Ru<sub>2</sub>LaSi<sub>2</sub> (I4/mmm)
functional: PBEsol
a-axis lattice constant: 4.196 angstrom
lattice constant c: 9.858 angstrom
experimental value: a = 4.22, c = 9.951 Å (diffraction)

Ru<sub>2</sub>PdPtSi<sub>4</sub> (Pm), Zn at the Ru position (site 2 of 2), doped with 12.5% zinc
functional: PBE
a-axis lattice constant: 5.647 angstrom
b lattice parameter: 3.198 angstrom
lattice constant c: 6.378 angstrom
⟨d<sub>NN</sub>⟩ (dopant site, 6-fold coordination): 2.588 angstrom
volume change per atom: 0.910 %

Al<sub>6</sub>As<sub>4</sub>PSb (Cm), Sn at the Al position (site 5 of 6), 1 of 12 replaced
functional: PBE
a-axis lattice constant: 21.28 angstrom
b lattice parameter: 4.130 angstrom
lattice constant c: 7.128 angstrom
⟨d<sub>NN</sub>⟩ (dopant site, 4-fold coordination): 2.705 angstrom
volume change per atom: 2.164 %

InMg, slab model of the (110) surface, slab thickness ca. 9 Å, Miller indices {100} referred to the underlying cubic lattice
functional: PBEsol
a-axis lattice constant: 4.370 angstrom
b lattice parameter: 4.531 angstrom
average distance from each atom to its closest neighbor: 3.147 angstrom
thickness excluding van der Waals radii: 7.000 angstrom

Cd<sub>2</sub>STe (P3m1), Al at the Cd position (next to 1 S and 3 Te), doped with 5.56% aluminum
functional: PBEsol
a-axis lattice constant: 4.345 angstrom
lattice constant c: 7.089 angstrom
⟨d<sub>NN</sub>⟩ (dopant site, 4-fold coordination): 2.534 angstrom
volume change per atom: -0.160 %

Ni2GeSi (Pmc21)
functional: PBE
a-axis lattice constant: 3.450 angstrom
b lattice parameter: 5.733 angstrom
lattice constant c: 5.249 angstrom
ρ<sub>calc</sub>: 6.978 g/cm^3
average distance from each atom to its closest neighbor: 2.317 angstrom
smallest interatomic separation: 2.289 angstrom

In<sub>8</sub>P<sub>3</sub>As<sub>5</sub> (P2), Sn at the In position (site 5 of 5), doped with 12.5% tin
functional: r2SCAN
a-axis lattice constant: 8.617 angstrom
b lattice parameter: 6.060 angstrom
lattice constant c: 9.582 angstrom
⟨d<sub>NN</sub>⟩ (dopant site, 4-fold coordination): 2.689 angstrom
volume change per atom: 1.963 %

MoSeTe (P-3m1), P at the Se position, 1 of 8 replaced
functional: rev-vdW-DF2
a-axis lattice constant: 3.422 angstrom
lattice constant c: 13.38 angstrom
⟨d<sub>NN</sub>⟩ (dopant site, 3-fold coordination): 2.411 angstrom
volume change per atom: -1.085 %